LaYO3 (lanthanum yttrium oxide) in P-6m2; SOGGA; V/N 20.1 Å^3/atom
TiMg in P4/nmm; EAM (force field); V/N 20.1 Å^3/atom
Nb2Pd in Fmmm, -0.5% biaxial strain in the (100) plane; r2SCAN+rVV10; V/N 16.6 Å^3/atom
ilmenite-type calcium metaplumbate; GGA-PBEsol; V/N 14.4 Å^3/atom
LiScPd2 in P4/mmm; GGA-PBEsol; V/N 15.1 Å^3/atom
α-tetraphosphorus pentasulfide; rVV10; V/N 23.9 Å^3/atom [observed: P4S5 (P21/m): volume = 23.20 Å³/atom (diffraction)]
Hf3NbCN3 in Immm; PET-MAD-S 1.6 (machine-learned potential); V/N 11.6 Å^3/atom
Nb2MoZn in P4/mmm; HSE; V/N 16.3 Å^3/atom
HfZr5C3N3 in P3m1; r2SCAN+SOC; V/N 12.5 Å^3/atom
Mg3Hg2Te5 in R3m, at 2 GPa; HSE; V/N 32.8 Å^3/atom
Ir3Cu in Pmmm; r²SCAN; V/N 13.6 Å^3/atom
WNbRuNi in Pmmm; HISS; V/N 14.1 Å^3/atom
MgIrZn in Amm2; GGA-PBEsol; V/N 14.5 Å^3/atom
AgAlSSe in Pm; rVV10; V/N 23.3 Å^3/atom
MoPt2Zn in P4/mmm; PET-OMat-S (machine-learned potential); V/N 15.0 Å^3/atom
IrRu in Pmma; r²SCAN; V/N 13.9 Å^3/atom
Al6SbAsTe4 in C2/m; PET-MAD-S 1.6 (machine-learned potential); V/N 23.2 Å^3/atom
Ba2AuCu in P4/mmm; r2SCAN+D3(BJ); V/N 30.6 Å^3/atom
Ir2RhPt in Pmm2; r2SCAN+SOC; V/N 14.3 Å^3/atom
CaIrGaSi in R3m; r²SCAN; V/N 19.7 Å^3/atom
MoWC2 in P6_3/mmc; PET-OMat-S (machine-learned potential); V/N 10.5 Å^3/atom
KTlBa2Br6 in R3; PET-OMat-S (machine-learned potential); V/N 44.5 Å^3/atom
beta-PbO2 in P42/mnm, -1.5% uniaxial strain along [100]; MACE-MPA-0 (machine-learned potential); V/N 14.8 Å^3/atom [observed: unstrained PbO2 (P42/mnm): volume = 13.88 Å³/atom (diffraction)]
InGaAl2N4 in R-3m, +2% biaxial strain in the (0001) plane; r²SCAN; V/N 10.0 Å^3/atom